DFT results

We ran MACE-MPA-0 (machine-learned potential) on Cd2LaSbO6 in R-3, No. 148 and found that its bulk modulus B is 126 GPa.
We ran PBEsol on Sc3AlN4 in Pmmm, No. 47 and found that its bulk modulus B is 220 GPa.
We ran BKS (force field) on alpha-quartz SiO2 in P3_121, No. 152 and found that its bulk modulus B is 41 GPa. As measured, it has a bulk modulus of 39 GPa (quartz, 298 K).
When Mg2CdZnS4 in P4/mmm, No. 123 is calculated with SevenNet-l3i5 (machine-learned potential), the bulk modulus B is 75 GPa.
We ran PBEsol on Ag in Fm-3m, No. 225 and found that its bulk modulus B is 119 GPa. Experimentally, Ag (Fm-3m) has a bulk modulus of 103.6 GPa.
We ran PET-OMat-S (machine-learned potential) on Y3In2Ga3 in P-6m2, No. 187 and found that its bulk modulus B is 48 GPa.
When 2H-WTe2 is calculated with LDA, the bulk modulus B is 51 GPa.
When Al4SbAs3 in P-43m, No. 215 (same cell size and shape as Ga4SbAs3) is calculated with PET-MAD-S 1.6+D3(BJ) (machine-learned potential), the bulk modulus B is 66 GPa.
We ran MACE-MPA-0 (machine-learned potential) on SrHfFe2Ga10 in Pmmm and found that its bulk modulus B is 74 GPa.
When W4NbC5 in I4/mmm, No. 139 is calculated with PET-OMat-S (machine-learned potential), the bulk modulus B is 349 GPa.
We ran LDA on fluorite-type PtSn2 and found that its bulk modulus B is 114 GPa.
When ReMoO6 in P4mm, No. 99 is calculated with vdW-DF2, the bulk modulus B is 163 GPa.
We ran PET-OMat-S (machine-learned potential) on SrCa in R-3m and found that its bulk modulus B is 13 GPa.
We ran SevenNet-l3i5 (machine-learned potential) on NbVW2 in P2/m and found that its bulk modulus B is 248 GPa.
When GeBi2In2Te7 in P-3m1, No. 164 is calculated with rVV10, the bulk modulus B is 34 GPa.
When chalcopyrite MgSnAs2 is calculated with PBEsol, the bulk modulus B is 51 GPa.
We ran MACE-MPA-0 (machine-learned potential) on Hf2ZrCN2 in I4/mmm, No. 139 and found that its bulk modulus B is 275 GPa.
We ran PET-OMat-S (machine-learned potential) on Ga2InAsSb2 in Imm2, No. 44 and found that its bulk modulus B is 45 GPa.
When AsF5 in I4/m, No. 87 is calculated with PET-OMat-S+D3(BJ) (machine-learned potential), the bulk modulus B is 19 GPa.
When Cs2CuBiBr6 in P4/mmm, No. 123 is calculated with PET-MAD-S 1.6 (machine-learned potential), the bulk modulus B is 26 GPa.
We ran MACE-MPA-0 (machine-learned potential) on pyrochlore Lu2Zr2O7 in Fd-3m and found that its bulk modulus B is 166 GPa.
We ran MACE-MPA-0 (machine-learned potential) on AlSbO3 in Pm-3m and found that its bulk modulus B is 188 GPa.
When NaLaTi2O6 in P4/mmm, No. 123 (under an applied pressure of 12 GPa) is calculated with PBE, the bulk modulus B is 228 GPa.
We ran PET-OMat-S (machine-learned potential) on normal spinel Mg2TiO4 and found that its bulk modulus B is 148 GPa. When it is measured, the bulk modulus is 152 GPa (cubic inverse spinel, ultrasonic measurements).